Volume: calculated and measured

3R-WS2
- calculated, SevenNet-0+D3(BJ) (machine-learned potential): 17.4 Å³/atom
- calculated, LDA: 17.05 Å³/atom
- calculated, PBEsol+D3(BJ): 16.42 Å³/atom
- experiment: 17.74 Å³/atom (diffraction)

Na3Mn2SbO6 (C2/m)
- calculated, r²SCAN: 11.63 Å³/atom
- calculated, PBEsol: 11.64 Å³/atom
- calculated, PBE: 12.09 Å³/atom
- experiment: 11.72 Å³/atom (298 K, diffraction)

Eu3Sb4S9 (Pnma)
- calculated, PBE0: 24.98 Å³/atom
- calculated, PBEsol: 23.07 Å³/atom
- calculated, HSE06: 25 Å³/atom
- experiment: 24.77 Å³/atom (diffraction)

EuPd3B (Pm-3m)
- calculated, MACE-MPA-0 (machine-learned potential): 16.54 Å³/atom
- calculated, PBEsol: 15.84 Å³/atom
- calculated, r²SCAN: 16.32 Å³/atom
- experiment: 14.78 Å³/atom (diffraction)

TmPdGa2 (Cmcm)
- calculated, PBE: 18.3 Å³/atom
- calculated, r²SCAN: 17.79 Å³/atom
- experiment: 17.85 Å³/atom (diffraction)

CaAgAs (P-62m)
- calculated, PBE: 21.78 Å³/atom
- calculated, LDA: 20.02 Å³/atom
- calculated, r²SCAN: 21.38 Å³/atom
- experiment: 21.32 Å³/atom (diffraction)

Li2AuSb (F-43m)
- calculated, PBE: 18.03 Å³/atom
- calculated, PBEsol: 17.23 Å³/atom
- calculated, HSE06: 17.51 Å³/atom
- experiment: 16.71 Å³/atom (diffraction)

Li2Sr3 (P42/mnm)
- calculated, r²SCAN: 42.54 Å³/atom
- experiment: 42.21 Å³/atom (293 K, diffraction)
- experiment: 39.63 Å³/atom (diffraction)